Computed values

Compound	Space group	Method	Remark	Result	measured
Zr-Pt-Al compound Zr₂PtAl₃	P6₃/mmc, no. 194	r²SCAN	the magnetic order is undecided	largest atomic moment 0.30 μB; magnetisation 0.00 T; size of the spin polarisation at Fermi level 0.00 %; lead of parallel spins over the best other order -4 meV per magnetic atom	-
Fe-Pt compound FePt₅	Cmmm, no. 65	r²SCAN	-	largest atomic moment 3.56 μB; magnetisation 0.68 T; size of the spin polarisation at Fermi level 13 %; lead of parallel spins over the best other order 22 meV per magnetic atom	-
K3Sr3Zn	Imm2	r²SCAN	-	largest atomic moment 0.15 μB; magnetisation 0.00 T; size of the spin polarisation at Fermi level 0.00 %	-
L10 PtCr	P4/mmm, no. 123	r²SCAN	-	largest atomic moment 3.06 μB; magnetisation 0.00 T; size of the spin polarisation at Fermi level 0.00 %; lead of parallel spins over the best other order -429 meV per magnetic atom	PtCr (CuAu (L1_0) type, P4/mmm): ordered moment 2.24 μB (for Cr, 298 K, neutron diffraction)
Y₃C₂ (yttrium carbide)	C2/m, no. 12	r²SCAN	-	largest atomic moment 0.05 μB; magnetisation 0.11 T; size of the spin polarisation at Fermi level 48 %	-
La₂NiTiO₆ (lanthanum nickel titanium oxide)	P2₁/m, no. 11	r2SCAN+U	-	largest atomic moment 1.67 μB; magnetisation 0.00 T; lead of parallel spins over the best other order -30 meV per magnetic atom	La2NiTiO6 (P21/c): ordered moment 2.05 μB (for Ni, 1.5 K, neutron powder diffraction)
CrB-type GaSc	-	r²SCAN	the magnetic order is undecided	largest atomic moment 0.10 μB; magnetisation 0.06 T; size of the spin polarisation at Fermi level 24 %; lead of parallel spins over the best other order 2 meV per magnetic atom	-
Eu2Os2B2C	C2/m	r²SCAN	-	largest atomic moment 6.61 μB; magnetisation 0.00 T; size of the spin polarisation at Fermi level 0.00 %; lead of parallel spins over the best other order -7 meV per magnetic atom	-
Ni₂Mn₃O₈ (nickel manganese oxide)	Pmn2₁, no. 31	r2SCAN+U	-	largest atomic moment 2.61 μB; magnetisation 0.45 T; lead of parallel spins over the best other order -45 meV per magnetic atom	-
Li4Ti2O5	Cmmm	r²SCAN	-	largest atomic moment 0.50 μB; magnetisation 0.00 T; size of the spin polarisation at Fermi level 0.00 %; lead of parallel spins over the best other order -20 meV per magnetic atom	-
CeCuAl4	Cmcm	r²SCAN	-	largest atomic moment 0.89 μB; magnetisation 0.00 T; size of the spin polarisation at Fermi level 0.00 %; lead of parallel spins over the best other order -7 meV per magnetic atom	-
LuFe4Al8	I4/mmm	r²SCAN	-	largest atomic moment 1.95 μB; magnetisation 0.43 T; size of the spin polarisation at Fermi level 46 %; lead of parallel spins over the best other order 5 meV per magnetic atom	ordered moment 1.3 μB (for Fe)